Simulation summary

Compound & Space group & Functional & Calculated band gap [eV] & observed \\
\hline
CaMoO4 & C2/m & G0W0 with spin-orbit coupling & 7.09 & CaMoO4 (I41/a): band gap 3.87 eV (powder, optical band gap) \\
orthorhombic strontium lutetium oxide (SrLu$_{2}$O$_{4}$) & #63 & DD-r²SCANH with spin-orbit coupling & 5.82 & - \\
delta-Ni$_{2}$Al$_{3}$ & #164 & r²SCAN & 0.00 & - \\
tetragonal copper magnesium tin sulfide (Cu$_{2}$MgSnS$_{4}$) & #111 & HSE & 1.17 & Cu2MgSnS4 (I-42m): band gap 1.6 eV \\
orthorhombic SrY$_{2}$S$_{4}$ & #62 & evGW0 & 3.58 & band gap 3.1 eV (orthorhombic) \\
monoclinic Na$_{2}$Bi$_{4}$O$_{7}$ & #15 & DD-r²SCANH with spin-orbit coupling & 4.48 & - \\
Te2SeO7 & Pmn21 & DD-r²SCANH with spin-orbit coupling & 5.52 & - \\
monoclinic diindium pentatelluride (In$_{2}$Te$_{5}$) & #12 & HSE & 1.10 & - \\
monoclinic Zn$_{3}$Al$_{2}$Te$_{6}$ & #5 & HSE & 2.28 & - \\
calcite-type iron borate & - & HSE & 3.67 & - \\
orthorhombic CdAlSbS & #29 & r²SCAN & 1.55 & - \\
tetragonal Ca$_{3}$Ta$_{2}$O$_{8}$ & #88 & HSE & 5.89 & - \\
tetragonal CuMg$_{2}$AlSe$_{4}$ & #121 & HSE & 2.71 & - \\
tetragonal CeIr$_{2}$Sn$_{2}$ & #129 & r²SCAN & 0.00 & - \\
rhombohedral LiRhS$_{2}$ & #166 & HSE & 2.01 & - \\
elpasolite Cs2KInF6 & Fm-3m & evGW0 & 10.39 & - \\